formula  space group  observed  theory  volume [Å³ per atom]
monoclinic Ba₂CuTeO₆  C2/m  Ba2CuTeO6 (I4/m): volume = 13.50 Å³/atom (diffraction)  LAK  14.7
HoIr  Pm-3m  volume = 19.36 Å³/atom (diffraction)  RPBE  20.3
cubic Lu₂O₃  Ia-3  volume = 14.04 Å³/atom (diffraction)  vdW-DF2  15.0
gillespite (BaFeSi₄O₁₀)  -  volume = 14.19 Å³/atom (diffraction)  r2SCAN+U  14.4